First-principles data

compound, space group, system, functional, result, lab value
CrSnO₄, "I4₁md, no. 109", transition: Curie, "r2SCAN+U fit to orders, Monte Carlo", Curie temperature from exchange parameters fitted to energies of magnetic configurations 236 K, -
BaBi₂O₄Cl, "Cmmm, no. 65", -, r2SCAN+rVV10, calculated density 7.28 g cm⁻³; energy relative to competing phases 214 meV atom⁻¹; E_coh 4.17 eV/atom; N(EF) 0.20 per eV per atom, -
K₃Cr₄F₁₂, "R-3, no. 148", -, HSE06+D3, net magnetic moment μ 0.00 μ_B/atom, -
Pd3P2S8, P-3m1, -, PBE, net magnetic moment μ 0.00 μ_B/atom, -
Rb₂NaTmCl₆, "Fm-3m, no. 225", -, r2SCAN0, enthalpy of formation -2.47 eV/atom, -
La3Al4, Immm, -, r2SCAN, calculated density 4.41 g cm⁻³; energy relative to competing phases 49 meV atom⁻¹; E_coh 4.19 eV/atom; N(EF) 0.61 per eV per atom, -
LiMnTe₂, "P3₁21, no. 152", -, r2SCAN, highest magnetic moment on any atom 4.20 Bohr magnetons; magnetisation μ0M 0.49 T; absolute DOS spin polarization at EF 89 %; energy change from FM to the most stable non-FM ordering 76 meV per magnetic atom, -
Li5Ca2Zr3N7, R3m, -, HSE06, theoretical minimum direct energy gap 2.45 eV, -
Na₂ZrCl₆, "Pnnm, no. 58", -, r2SCAN, calculated density 2.46 g cm⁻³; energy relative to competing phases 9 meV atom⁻¹; E_coh 3.86 eV/atom, Na2ZrCl6 (P-3m1): density = 2.34 g/cm³
CaLa₂Cu₂O₆, "I4/mmm, no. 139", -, r2SCAN, volume per atom 13.3 A^3/atom, -
Ba₂SrY₄O₉, "R3, no. 146", -, Slack's formula on r2SCAN's elastic constants, phonon thermal conductivity at T = 300 K (Slack model) 4.3 W/m-K, -
CrOCl, "Pmmn, no. 59", transition: Curie, r2SCAN+U fit to orders, Curie–Weiss temperature ΘCW from exchange parameters fitted to magnetic orderings 131 K; spin-wave bandwidth from exchange constants fitted to magnetic orderings 38 meV, "Curie-Weiss temperature = 19.2 K (from the magnetic susceptibility, on a single crystal)"
MnFeF₆, "P-3, no. 147", -, r2SCAN+U, calculated density 3.11 g cm⁻³; energy relative to competing phases 18 meV atom⁻¹, -
NaCaBi, P-62m, -, r2SCAN+rVV10, rigidity modulus 23 GPa; Young modulus 56 GPa, -
NaTl₂InF₆, "P-3m1, no. 164", -, PBE0, theoretical minimum direct energy gap 6.27 eV; calculated density 4.57 g cm⁻³; energy relative to competing phases 80 meV atom⁻¹, -
Ba₂OsO₆, "P-3m1, no. 164", -, PBE, enthalpy of formation -1.94 eV/atom, -
PdZn, "P2₁3, no. 198", no spin, r2SCAN, rigidity modulus 22 GPa; Young modulus 64 GPa, -
Pu₅Nb₂O₁₂, "C2/m, no. 12", -, r2SCAN, volume per atom 14.4 A^3/atom, -
CuBe₂BS₄, "Pmn2₁, no. 31", -, HSE06, theoretical energy gap 3.66 eV, -
stannite-type Cu₂ZnSiS₄, -, -, HSE06, volume per atom 18.3 A^3/atom, "Cu2ZnSiS4 (Pmn21): volume = 18.26 Å³/atom (296 K, diffraction)"
CsAu₃S₂, "P-3m1, no. 164", "gap: HSE06, wavelength: 1550, thickness: 500", "an independent-particle absorption spectrum (r2SCAN+rVV10, shifted to HSE06's gap)", theoretical offset of the absorption edge above Eg 0.09 eV; refractive index at a wavelength of 1550 nm 2.46; birefringence (λ = 1550 nm) 0.237, -
AgInGeSe4, I-4, -, HSE06+D3, net magnetic moment μ 0.00 μ_B/atom, -
double perovskite Ba₂LuTaO₆, -, -, r2SCAN, theoretical minimum direct energy gap 3.97 eV, -
Cs₃CoS₃, "Cmcm, no. 63", -, r2SCAN, highest magnetic moment on any atom 2.51 Bohr magnetons; magnetisation μ0M 0.00 T; energy change from FM to the most stable non-FM ordering -2 meV per magnetic atom, -